formula; symmetry; system; functional; atomic volume [Å3/atom]; experimental value
Au2C; P42/mnm; -; PET-MAD-S 1.6 (machine-learned potential); 15.3; -
CuPt-type InGaAs2; -; -; DFT-PBE; 26.9; -
PdPt3Ge2Si2; Pm; (001) in-plane biaxial strain of +2.4%; MACE-MPA-0 (machine-learned potential); 16.2; -
Fe5Co2MnNi2; P4/mmm; -; MEAM (force field); 11.7; -
La2Ni2GaAs; Imm2; (001) in-plane biaxial strain of +1%; SevenNet-0 (machine-learned potential); 21.4; -
wurtzite gallium(III) arsenide; P6_3mc; (0001) in-plane biaxial strain of +3%; Tersoff (force field); 23.4; unstrained GaAs (F-43m): volume = 22.59 Å³/atom (diffraction)
W2MoGeSi5; Cm; uniaxial strain ∥ [001]: -3%; optB88-vdW; 13.9; -
Sc4InN5; R-3m; -; SevenNet-0 (machine-learned potential); 11.7; -